Calculated properties

ScAgTe2 (space group P2/m, no. 10) / PET-MAD-S 1.6+D3(BJ) (machine-learned potential) / volume: 28 Å³ per atom
(11-20)-oriented PtAg3 surface (space group R-3m, no. 166), 5.6 Å thick layer / r2SCAN meta-GGA / mean distance to the nearest neighbour: 2.741 Å / distance between the film's outermost nuclei: 4.217 Å / shortest distance between two atoms: 2.652 Å
Ti4SnBiN2 (space group P-6m2), neutral N vacancy, 32-atom cell, from the pure elements / HSE06 hybrid DFT (remark: doubtful: it includes the strain energy of another functional's geometry) / formation energy: 4.4 eV
Ba2Au3SnSb4 (space group C222, no. 21) / GGA-PBEsol / density of states within about 0.4 eV of the Fermi level: 0.338 states/eV per atom
ZrSiO4 (space group I41/amd) / r2SCAN meta-GGA / shear modulus (Hill average): 107.3 GPa / Young's modulus (Hill average): 278.2 GPa / elastic constant C11: 421.6 GPa / elastic constant C12: 66.39 GPa / elastic constant C13: 154.2 GPa / elastic constant C33: 480.3 GPa [measured: shear modulus 109.3 GPa (single crystal, 295 K, Voigt-Reuss-Hill average of measured adiabatic elastic constants), Young's modulus 195 GPa (zircon, ceramic, 298 K, monolithic, average of four samples, flexure load-deflection), C11 423.7 GPa (zircon, single crystal), C12 70.3 GPa (zircon, single crystal, set iii of three), C13 154.2 GPa (zircon, single crystal, 298 K), C33 489.3 GPa (zircon, single crystal, 298 K, nonmetamict)]
NaZnHgGaO4 (space group I-4, no. 82) / HSE06 hybrid DFT / volume: 14 Å³ per atom
MnZnCr4S8 (space group F-43m, no. 216), neutral zinc-on-chromium antisite defect, 28-atom supercell / r2SCAN meta-GGA (remark: doubtful: the moment doesn't fit the electron count, so bands are partly filled on this k-mesh) / net spin moment of the cell: 11.78 μB / largest spin moment on one atom: 4.094 μB
Co4Ni5Pt (space group Amm2) / GGA-PBEsol (remark: doubtful: it relaxed to a cell whose proportions differ from the given one's by over 8%) / Poisson's ratio (Hill average): 0.287 / longitudinal speed of sound in a polycrystal: 5.994 km/s / transverse speed of sound in a polycrystal: 3.275 km/s / elastic Debye temperature: 490.0 K
TaVMoC2 (space group R3m, no. 160) / MACE-MPA-0 (machine-learned potential) (remark: without LO-TO splitting) / highest zone-center phonon frequency: 626 cm⁻¹
IrCu3 (space group R-3m, no. 166) / vdW-DF3-opt2 / density of states within about 0.2 eV of the Fermi level: 0.580 states/eV per atom
La2NiO4 (space group Cmce, no. 64) / HISS / largest spin moment on one atom: 1.716 μB [measured: ordered moment 1.7 μB (for Ni, roughly, by neutron diffraction)]
ScPd5Ag2 (space group I4/mmm, no. 139) / GGA-PBEsol / lowest optical phonon at the zone centre (negative if imaginary): 101.5 cm⁻¹